* hexagonal delafossite CuO2Sc, +1.5% strain along the [0001] axis, no transverse cell relaxation: M06-2X (remark: doubtful: the step to a band edge, which was taken from another method's bands, may not hold here) calculated band gap 7.03 eV [experiment: unstrained CuO2Sc (3-layer polytype, R-3m): optical gap = 3.88 eV (powder, UV-vis absorption spectra)]